First-principles data

formula; symmetry; case; functional; result; experiment
Zn2Cd2Mg2SO5; C2; -; r2SCAN; "ρ 4.917 g/cc; average nearest-neighbor distance 2.054 angstrom; lattice parameter a 4.893 angstrom; unit cell dimension b 14.63 angstrom; length of lattice vector c 4.869 angstrom; angle β between the conventional lattice vectors a and c 90.24 degrees"; -
ordered ScSe0.5Te0.5; R-3m; -; PBEsol; bulk elastic modulus 79 GPa; -
Al2Ta3Ti3C4; P-3m1; -; r2SCAN; formation energy from the elements -0.81 eV/atom; -
K2TiRuO6; Amm2; -; PBEsol; formation energy from the elements -1.84 eV/atom; -
rocksalt ZrN; Fm-3m; -3% uniaxial strain along [111]; PBEsol; "ρλ figure of merit for basal-plane transport 6.765 10⁻¹⁶ Ω m²; product of resistivity and electron mean free path along the c direction 6.814 10⁻¹⁶ Ω m²; strain energy per atom 11.18 meV atom⁻¹; uniaxial stress σ (positive in tension) -9.915 GPa"; -
RhY2Ge; Amm2; on the lattice of Y2AuGe; LDA; "near-Fermi-level density of states (DOS, window half-width ≈ 0.2 eV) 0.816 states/eV per atom; average v_F 2.874 10⁵ m/s"; -
RhTi2; I4/mmm; +1% biaxial strain in the (100) plane; r2SCAN; "length of lattice vector c 9.904 angstrom; ρ 7.139 g/cc; average nearest-neighbor distance 2.686 angstrom; minimum distance from Rh to its nearest neighbors 2.686 angstrom; d_max from Rh to its first coordination shell 2.686 angstrom; strain along the (100) plane normal -0.683 %"; "unstrained RhTi2 (MoSi2 type, I4/mmm): a = 3.078, c = 9.882 Å; unstrained RhTi2 (phase not stated): density 6.76 g/cm³"
delafossite AgAlO2; R-3m; at 1.5 GPa; PBEsol; mean atomic volume 10.9 Å^3/atom; AgAlO2 (P63/mmc) at ambient pressure: volume 11.09 Å³/atom (diffraction)
ordered Si0.5Sn0.5; P-6m2; at 0.5 GPa; HSE06; theoretical direct band gap 0.709 eV; -
Sr2ZrTiO6; C2/m; +0.8% biaxial strain in the (001) plane; r2SCAN; "lattice parameter a 9.880 angstrom; unit cell dimension b 5.716 angstrom; length of lattice vector c 5.693 angstrom; ρ 5.224 g/cc; average nearest-neighbor distance 2.097 angstrom; minimum distance from Sr to its nearest neighbors 2.542 angstrom"; -
Y4Ir2AgAuC2; I4/mmm; -; PBEsol+SOC; mean atomic volume 18.7 Å^3/atom; -
ordered Y2Sc0.5In0.5N3; Pm; -; HSE06; formation energy from the elements -1.49 eV/atom; -